crystal; space group; system; method; remark; result; experimental value
trigonal MgI2; P3m1; freestanding sheet, 1 layer; r2SCAN+D3(BJ); -; hole effective mass (harmonic mean over directions) 0.620 m0; -
tetragonal GaRh2Ta; P4/mmm; -; DFT-PBEsol; -; "average DOS within approximately ±0.2 eV of the Fermi level 0.470 states/eV per atom; Fermi-surface average of vF 6.131 10⁵ m/s; Voigt–Reuss–Hill shear modulus 107.5 GPa; VRH-averaged elastic modulus E 280.8 GPa; elastic stiffness constant C11 399.7 GPa; elastic stiffness constant C12 140.9 GPa"; -
rhombohedral PbCsAs; R3m; -; PET-OMAD-S+D3(BJ) (machine-learned potential); -; "Voigt–Reuss–Hill shear modulus 13.82 GPa; VRH-averaged elastic modulus E 35.20 GPa; elastic stiffness constant C11 41.33 GPa; elastic stiffness constant C12 22.05 GPa; elastic stiffness constant C13 15.89 GPa; elastic stiffness constant C33 42.86 GPa"; -
Bi2Se3; P21/m; (100) surface, 14.4 Å film; DFT-HSE06; -; VBM depth below vacuum 6.01 eV; -
trigonal Pt2CoO6(11-20) surface; P-31m; 10.2 Å film; HISS; -; maximum spin magnetic moment on a single atom 3.196 Bohr magnetons; -
Cs2Au2SnS4; Fddd; -; DFT-r2SCAN; -; "lattice constant a 6.190 Å; b 14.49 Å; c lattice constant 25.07 Å"; a = 6.143, b = 14.296, c = 24.578 Å (diffraction, on the paper's own axes)
tetragonal RhLaPF; P4/nmm; neutral P antisite on the Rh site, 32-atom cell, from the pure elements; r2SCAN+D3(BJ)-ATM+SOC; doubtful: it includes the strain energy of another functional's geometry; formation energy 2.65 eV; -
trigonal ordered Sc0.5Al0.5N(11-20) surface; P3m1; 8.3 Å film; mBEEF; doubtful: it includes the strain energy of another functional's geometry; E_surf 1.45 J/m2; -
tetragonal Zn3AgTi12; P4/mmm; substitutional Li impurity at the Zn site (site 1 of 2), 1 in 6; DFT-r2SCAN; -; average DOS within approximately ±0.4 eV of the Fermi level 1.274 states/eV per atom; -
rhombohedral ordered K0.8Na0.2At(11-20) surface; R-3m; 7.5 Å film; DFT-r2SCAN; -; E_vac − E_CBM 1.97 eV; -
ordered Ta0.8Nb0.2C; -; (001)-oriented film, about 9 Å thick; DFT-r2SCAN; -; vacuum work function 3.41 eV; -
monoclinic Ca4Sr3Ba2; C2/m; -; HISS+SOC; -; average DOS within approximately ±0.2 eV of the Fermi level 1.059 states/eV per atom; -
WMoS3Te; R3m; Sb substituting for Te, 1 in 4; r2SCAN+D3(BJ); -; "lattice constant a 3.247 Å; c lattice constant 38.22 Å; ⟨d⟩ from the doped site to its 3 NNs 2.775 Å; volume change per atom -0.744 %"; -
rhombohedral ordered PbS0.6Te0.4; R-3m; -; DFT-PBEsol; -; Debye temperature (elastic) 208.4 K; -
orthorhombic Sc3Te4; Pbam; substitutional Br impurity at the Te site (4-fold site), 1 in 16; PET-OMat-S (machine-learned potential); -; substitutional energy -0.31 eV; -
tetragonal InAsO4(100) surface; I41/amd; 10.3 Å film; DFT-r2SCAN; -; E_surf 0.59 J/m2; -